Calculated properties

CrTiSi3C5 (P3m1); LAK; volume 11 A^3/atom
InAl3 (Cmmm); DFT-PBEsol; volume 19 A^3/atom
Sb₂Te₃ (P3̄m1); r²SCAN+rVV10; volume 34 A^3/atom [measured: Sb2Te3 (R-3m): volume = 31.24 Å³/atom (diffraction)]
WAs₂ (C2/m), (010)-plane biaxial strain: -1.2%; DFT-r2SCAN; volume 17 A^3/atom
CoP₂O₆ (P3̄1m); DFT-r2SCAN (remark: not the ground state); volume 9 A^3/atom [measured: CoP2O6 (C2/c): volume = 11.84 Å³/atom (diffraction)]
AgYLaSr (P4mm); DFT (LDA); volume 30 A^3/atom
ordered CsNa₁.₅Li₀.₅Sb₀.₅As₀.₅ (Pm); DFT-HSE06; volume 35 A^3/atom
SrAlGaSe4 (Ama2); DFT-r2SCAN; volume 27 A^3/atom
GaIn₃N₃Sb (Pm); r²SCAN+SOC; volume 19 A^3/atom
hcp Ir (P63/mmc), +2.4% biaxial strain in the (11-20) plane; MEAM (force field); volume 15 A^3/atom [measured: unstrained Ir (Fm-3m): volume = 14.15 Å³/atom (diffraction)]
CsMg2Hg2As3 (Pmmm); DFT-r2SCAN; volume 27 A^3/atom
Z-phase TaCrN (P4/nmm), +1.5% biaxial strain in the (001) plane; optB88-vdW; volume 11 A^3/atom
ordered AgGe₀.₅Si₀.₅S₂ (Fmm2); DFT (LDA); volume 20 A^3/atom
Cu3Au-type Ni₃Pt; BEEF-vdW; volume 12 A^3/atom
Al₄Cu₅Hf (P4/mmm); DFT-HSE06; volume 14 A^3/atom
Si5GeP8 (Cc); DFT-r2SCAN; volume 21 A^3/atom